We ran PET-OMAD-S (machine-learned potential) on Ta3LuO9 (P21/m, no. 11) ((100) in-plane biaxial strain of -1.5%) and found that its mean atomic volume is 12 Å^3/atom.
When tetragonal GaAgS2 is calculated with GGA-PBEsol, the mean atomic volume is 21 Å^3/atom. When it is measured, the volume is 21.15 Å³/atom (diffraction).
We ran DFT-LDA on TiZrHf2O8 (Pmm2, no. 25) and found that its mean atomic volume is 10 Å^3/atom.
When Ge4Si3 (R3m, no. 160) ((0001) in-plane biaxial strain of -1.2%) is calculated with GFN1-xTB (tight binding), the mean atomic volume is 23 Å^3/atom.
We ran r2SCAN+D3(BJ) on Ti2SeTe3 (P21/m, no. 11) and found that its mean atomic volume is 26 Å^3/atom.
When YbGeP2 (P3m1, no. 156) (at 2 GPa) is calculated with PET-OMat-S (machine-learned potential), the mean atomic volume is 24 Å^3/atom.
We ran WC on B1 ZrN and found that its mean atomic volume is 12 Å^3/atom. In experiments on it, the volume is 11.99 Å³/atom (diffraction).
When Mo3WN4 (P-3m1, no. 164) (under uniaxial strain of -0.75% in the [0001] direction) is calculated with GGA-PBEsol, the mean atomic volume is 10 Å^3/atom.